triclinic Al6ON3 in P1 / r2SCAN meta-GGA (remark: the magnetic order is undecided) / net magnetization 0.1 Bohr magnetons per atom
(110)-oriented C1b MnNiSb surface / r2SCAN meta-GGA / work function Φ 4.5 eV
Ta2Te5 in C2/m / r²SCAN+rVV10 / ΔH_f -0.3 eV atom⁻¹
monoclinic ZnGeSb2 in P21/c / r²SCAN+rVV10 / net magnetization 0.0 Bohr magnetons per atom
monoclinic CaAl2F8 (calcium aluminum fluoride) in C2/m / r2SCAN meta-GGA / net magnetization 0.0 Bohr magnetons per atom
YCoHfN3 in C2/m / r2SCAN meta-GGA / volume 12 Å³ per atom
(101)-oriented tetragonal LiMg3Co4Mn8S16 surface in P-4m2 / r2SCAN meta-GGA / surface energy γ 0.8 J m-2
Sn3O5 in P21/c / r²SCAN+rVV10 / ρ_calc 6.60 g cm⁻³ / energy above the convex hull of competing phases 13 meV per atom / cohesive energy (E_coh) 4.90 eV atom⁻¹
La2NiSnS6 in Pmc21 / r²SCAN+rVV10 / maximum local moment m_max 0.97 Bohr magnetons / saturation magnetization 0.00 T / magnitude of the spin polarisation P at the Fermi energy 0.00 %
rhombohedral ZnScNb2N5 (zinc scandium niobium nitride) in R3m / r2SCAN meta-GGA / ΔH_f -1.0 eV atom⁻¹
MnP in F-43m / r2SCAN meta-GGA / volume 21 Å³ per atom; vs experiment: MnP (Pnma): volume = 12.34 Å³/atom (diffraction)
(010)-oriented perovskite CaNbO3 surface / r2SCAN meta-GGA / surface energy γ 1.4 J m-2